First-principles data

intermetallic TaWAl₁₀ [P312], -1.2% uniaxial deformation along [112̄0] by DFT (PBE) → cell volume per atom 16 A^3/atom
hafnium vanadium nitride (HfV₂N₃) [I4/mmm] by DFT (PBEsol) → cell volume per atom 10 A^3/atom
ReW₃S₆Se₂ [P3m1] by GFN1-xTB (tight binding) (remark: doubtful: it relaxed to a cell whose proportions differ from the given one's by over 8%) → cell volume per atom 18 A^3/atom
GeCo [Pm3̄m] by DFT (PBE) → cell volume per atom 13 A^3/atom
InB₇P₈ [Pmm2] by r2SCAN+D3(BJ) → cell volume per atom 17 A^3/atom
intermetallic Zr₃Ag [Pm3̄m], -1.5% (001) biaxial strain by AM05 → cell volume per atom 20 A^3/atom [measured: unstrained Zr3Ag (P4/mmm): volume 20.78 Å³/atom (diffraction)]
AgCsP₂S₆ [Imm2] by PET-OMat-S+D3(BJ) (machine-learned potential) (remark: doubtful: it relaxed to a cell whose proportions differ from the given one's by over 8%) → cell volume per atom 26 A^3/atom
zinc-blende GaP [F-43m] by PBE+D3(BJ) → cell volume per atom 20 A^3/atom [measured: volume 20.24 Å³/atom (diffraction)]
intermetallic PtCu₃Al₈ [C222], -3% (100) biaxial strain by EAM (force field) → cell volume per atom 16 A^3/atom
diamond cubic Si [Fd3̄m] by DFT (PBE) → cell volume per atom 21 A^3/atom [measured: volume 20.02 Å³/atom (298 K, diffraction)]
Ge₂SiN₄ [Cc], -1.5% (001) biaxial strain by DFT (PBEsol) → cell volume per atom 11 A^3/atom
intermetallic Co₄InAl [P6̄m2] by PET-OMat-S (machine-learned potential) → cell volume per atom 13 A^3/atom
barium strontium oxide (BaSrO₄) [I422] by PBEsol+D3 → cell volume per atom 15 A^3/atom
iron germanide (FeGe₂) [Fmmm], at 20 GPa by MACE-MPA-0 (machine-learned potential) → cell volume per atom 13 A^3/atom
Ru2Ni2CuAl5 [P2/m], -1.2% uniaxial strain along [001] by PET-OMat-S (machine-learned potential) → cell volume per atom 13 A^3/atom
potassium tantalum oxide (KTaO₃) [Pnma] by r2SCAN meta-GGA → cell volume per atom 15 A^3/atom [measured: KTaO3 (Pm-3m): volume 12.69 Å³/atom (298 K, diffraction)]
PbSrHfSnO6 [Pmmm], at 12 GPa by DFT (PBE) → cell volume per atom 13 A^3/atom
In₄Te₂SeS [P3m1], -3% (0001) biaxial strain by PBE+D3(BJ) → cell volume per atom 30 A^3/atom
Co₄V₂TiZrSi₄ [Pm] by DFT (PBE) → cell volume per atom 13 A^3/atom
zirconium aluminum nitride (Zr₄AlN₃) [P6₃/mmc] by DFT-LDA → cell volume per atom 14 A^3/atom
strontium oxide (SrO₂) [I4/mmm] by DFT-LDA → cell volume per atom 13 A^3/atom [measured: volume 13.76 Å³/atom (diffraction)]
intermetallic AgCuCd₂ [P4/mmm] by DFT (PBE) → cell volume per atom 18 A^3/atom
hafnium tin selenide (HfSnSe₄) [P4/mmm] by CHGNet 0.3.0 (machine-learned potential) (remark: doubtful: it relaxed to a cell whose proportions differ from the given one's by over 8%) → cell volume per atom 25 A^3/atom
sodium lithium niobium oxide (NaLiNb₂O₆) [R3] by WC → cell volume per atom 11 A^3/atom